DFT results

At the PBE+D3(BJ) level, Ga3P3H2 (R3m) shows a cell length a of 3.862 Å and a cell length c of 32.06 Å.
According to r²SCAN, the neutral cobalt vacancy in Heusler VCo2Al (32 atoms/cell) has an electronic density of states near the Fermi level (within about 0.4 eV) of 0.432 states/eV per atom, a net spin magnetisation per cell of 13 μB and a largest local spin magnetic moment μ_spin of 1.220 μB.
At the MACE-MPA-0 (machine-learned potential) level, Li2TaNbO6 (R3) shows a mixing enthalpy with respect to R3c LiTaO3 and R3c LiNbO3 of -5.428 meV/atom.
At the LDA level, aluminum on the silicon site (next to 1 Ge and 3 Si) in Si2CGe (R3m) (1 out of 14) shows an electronic density of states near the Fermi level (within about 0.4 eV) of 0.167 states/eV per atom.
At the RPBE+D3 level, the (11-20) facet of ordered Mg0.5Zn0.5S0.5Se0.5 (P3m1) (t_film = 8.1 Å) (remark: doubtful: it includes the strain energy of another functional's geometry) shows a surface energy γ of 0.46 J/m2.
According to HSE06@PBE, magnesium metagermanate ilmenite has a computed lowest direct bandgap of 5.827 eV. As measured, MgGeO3 (Pbca) has an optical gap of 5.68 eV (polycrystal, 295 K, diffuse reflectance).
According to GGA-PBE, the (010) facet of CoNiSi2 (Pmc21) (t_film = 5.8 Å) has a workfunction of 4.29 eV.
At the GGA-PBEsol level, Hf2Ta2NbCN4 (Cm) shows an average distance between Nb and its 6 nearest neighbours of 2.256 Å and an average distance between Ta and its 6 nearest neighbours of 2.207 Å.